formula & space group & theory & remark & elastic Debye temperature [K] & lab value \\
\hline
CuO & P6$_{3}$mc, #186 & DFT-PBEsol & - & 276.2 & CuO (C2/c): Debye temperature = 390 K (calorimetric, low-temperature heat capacity) \\
OsSe$_{2}$ & Pnnm, #58 & DFT-PBEsol & - & 382.7 & - \\
GaCuTe$_{2}$ & I4$_{1}$/amd, #141 & PET-MAD-S 1.6 (machine-learned potential) & - & 238.4 & GaCuTe2 (chalcopyrite, I-42d): Debye temperature = 183 K \\
layered hexagonal AlN & P63/mmc & PET-OMat-S (machine-learned potential) & - & 907.1 & AlN (hexagonal, P63mc): Debye temperature = 950 K (from elastic constants, from polycrystalline elastic constants) \\
Al$_{3}$BSb$_{2}$As$_{2}$ & Pmm2, #25 & PBE+D3 & doubtful & 348.8 & - \\
ordered Sn$_{0.375}$Si$_{0.625}$ & Pmm2, #25 & PET-OMat-S (machine-learned potential) & - & 328.3 & - \\
L12 Ni$_{3}$Pd & Pm-3m, #221 & DFT-PBEsol & - & 452.1 & - \\
RuW & P-6m2, #187 & DFT-PBEsol & - & 389.7 & - \\
SnS & Pnma, #62 & DFT-PBEsol & - & 247.6 & Debye temperature = 270 K (orthorhombic, 80 K) \\
LaSH & P4/nmm, #129 & r2SCAN+rVV10 & - & 366.3 & - \\
ordered Sc$_{0.5}$Ga$_{0.5}$N & R-3m, #166 & r2SCAN+rVV10 & - & 688.1 & - \\
WTeO$_{6}$ & P4mm, #99 & SevenNet-l3i5 (machine-learned potential) & - & 588.8 & - \\
ZrSe$_{2}$ & P2$_{1}$/c, #14 & DFT-PBEsol & - & 251.4 & - \\
FeCo & Pm-3m, #221 & DFT-PBEsol & - & 505.4 & - \\
SnSi3CGe3 & Cm & PET-MAD-S 1.6 (machine-learned potential) & - & 415.5 & - \\
MgK$_{2}$O$_{2}$ & Immm, #71 & DFT-PBEsol & - & 287.8 & - \\
delafossite AlAuO$_{2}$ & R-3m, #166 & DFT-PBE & - & 412.1 & - \\
B1 SiC & - & non-SCC DFTB (tight binding) & - & 1356 & SiC (3C, F-43m): Debye temperature = 1200 K (quoted as acoustic-phonon Debye temperature, approximate) \\
ZnHgS2 & P-4m2 & DFT-PBE & - & 199.5 & - \\
In8P5Sb3 & Pm & PET-MAD-S 1.6 (machine-learned potential) & - & 240.0 & - \\
Ni & Fm-3m, #225 & DFT (r2SCAN) & - & 519.5 & Debye temperature = 375 K (fcc, mean value) \\
TiLa$_{2}$PbO$_{6}$ & R-3, #148 & DFT-PBE & - & 330.5 & - \\
awaruite (FeNi$_{3}$) & - & DFT-PBE & - & 500.4 & FeNi3 (phase not stated): Debye temperature = 400 K (calorimetric, approximate value, specific heat) \\
HfN & F-43m & SevenNet-0 (machine-learned potential) & - & 238.8 & HfN (B1, Fm-3m): Debye temperature = 421 K (calorimetric, computed per mole of metal atoms only, low-temperature specific heat) \\